α-cristobalite SiO₂ (space group P4₁2₁2, no. 92) / GGA-PBE / V/N 15.4 Å³ per atom [measured: volume = 14.40 Å³/atom (338 K, diffraction)]
K₃CoGe₄ (space group Pmmn, no. 59) / GGA-PBE / V/N 29.8 Å³ per atom
ZrRuBi (space group P6̄2m, no. 189), at 2 GPa / PET-OMAD-S (machine-learned potential) / V/N 19.3 Å³ per atom
ScInTe₃ (space group P3m1, no. 156) / PBE+D3(BJ) / V/N 33.6 Å³ per atom
hexagonal diamond Si (space group P63/mmc) / Tersoff (force field) / V/N 20.0 Å³ per atom [measured: Si (Fd-3m): volume = 20.02 Å³/atom (diffraction)]
MnCoNi₆ (space group R3̄m, no. 166), at 8 GPa / PET-OMat-S (machine-learned potential) / V/N 10.6 Å³ per atom
alpha-quartz GeO2 (space group P3221), +2.4% biaxial strain in the (0001) plane / GGA-PBE / V/N 14.9 Å³ per atom [measured: unstrained GeO2 (P3121): volume = 13.54 Å³/atom (298 K, diffraction)]
Mg₂HfGeO₆ (space group R3, no. 146) / GGA-PBE / V/N 10.9 Å³ per atom
WSiC2 (space group Pmn21), +2.25% biaxial strain in the (010) plane / GGA-PBEsol / V/N 11.8 Å³ per atom
hexagonal Ge₂Sb₂Te₅, at 1.5 GPa / DFT-LDA / V/N 27.3 Å³ per atom
Ba₂BiTaO₆ (space group P4/mmm, no. 123) / GGA-PBE / V/N 16.4 Å³ per atom
bcc In / GGA-PBEsol / V/N 25.4 Å³ per atom [measured: In (I4/mmm): volume = 26.02 Å³/atom (diffraction)]